SevenNet-0 (machine-learned potential) gives CNNb2 (#44) a volume of 11.5 Å³/atom.

PET-OMat-S (machine-learned potential) predicts that Ti3Si3N8 (R3) has a lowest optical phonon at the zone centre (negative if imaginary) of 122.0 cm⁻¹.

vdW-DF predicts that Pt2Pd2GeSi3 (Pm) (-1% biaxial strain in the (001) plane) has a density of states within about 0.2 eV of the Fermi level of 0.297 states/eV per atom.

DFT (PBEsol) gives Si4TiW (#38) (-3.6% (001) biaxial strain) a theoretical band gap of 0.00 eV.

DFT (r2SCAN) gives Ba5O15V4Zr (#1) a largest spin moment on one atom of 1.010 μB.

PET-MAD-S 1.6 (machine-learned potential) predicts that ordered Hf0.8Zr0.2N (#139) has a lowest optical phonon at the zone centre (negative if imaginary) of 73.71 cm⁻¹.

PET-OMat-S (machine-learned potential) predicts that a sheet of HfTiSe2Te2 (+1.2% uniaxial strain in its plane, at right angles to a shortest lattice vector) has an energy relative to the unstrained cell of 0.869 meV/atom and a uniaxial stress, positive in tension of 0.566 N/m.

PET-OMat-S+D3(BJ) (machine-learned potential) gives Cd4Te3Se (P-43m) a volume of 33.2 Å³/atom.

DFT (r2SCAN) gives CuCNS (P63mc) a volume of 16.9 Å³/atom. Measurements on CuCNS (Pbca) find a volume of 16.53 Å³/atom (diffraction).

DFT (PBEsol) predicts that C4Cr3Ta3 (#164) (pressurized to 5 GPa) has a volume of 11.1 Å³/atom.

DFT (LDA) predicts that zincblende gallium monophosphide (#216) (remark: without LO-TO splitting) has a top optical phonon of 373 cm-1. Experiment gives it a highest zone-centre phonon of 367.3 cm⁻¹ (zinc blende, 300 K, Raman scattering).

HSE06@PBE gives In3P2As (Cm) (-3% biaxial strain in the (001) plane, other dimensions held) a theoretical smallest direct gap of 1.188 eV.

DFT (PBE) predicts that Al2Cu7Ga2 (#187) has an energy of formation of -0.12 eV/atom.

MACE-MPA-0 (machine-learned potential) gives HfReTaZn (#216) a volume of 16.7 Å³/atom.

rev-vdW-DF2 predicts that copper chromium thiophosphate (CuCrP2S6) (#5) has a net moment of 0.30 μB/atom.

DFT (r2SCAN) gives C2HfSi (#186) a mean electron mass of 0.56 m_e.

PET-OMat-S (machine-learned potential) gives MnO8Ru3 (#12) a volume of 10.7 Å³/atom.

DFT (PBE) gives ordered Hf0.5Ti0.5Si (#11) (shear strain of +2.25% between the [010] and [100] directions) a mean distance to the nearest neighbour of 2.522 Å, a shortest distance from Si to its first shell of neighbours of 2.402 Å and a longest distance from Si to its first shell of neighbours of 2.842 Å.

SevenNet-l3i5+D3(BJ) (machine-learned potential) gives low cristobalite (silicon(IV) oxide) a volume of 13.9 Å³/atom. As measured, it has a volume of 14.40 Å³/atom (338 K, diffraction).

DFT (PBE) gives CuPt3 (#47) a lowest optical phonon at the zone centre (negative if imaginary) of 65.37 cm⁻¹.

DFT (r2SCAN) predicts that rock-salt BaS (Fm-3m) has a volume of 33.1 Å³/atom. Experiment gives it a volume of 32.58 Å³/atom (diffraction).

DFT (PBE) predicts that CHfNTi (#123) (+1.5% (001) biaxial strain) has a strain normal to the (001) plane of -0.638 %.

HSE06@PBE predicts that GaAlSe3 (Pmn21) has a theoretical band gap of 1.49 eV.

DFT (PBEsol) predicts that Fe2Ni3Pd2Pt (#25) has a net moment of 1.16 μB/atom.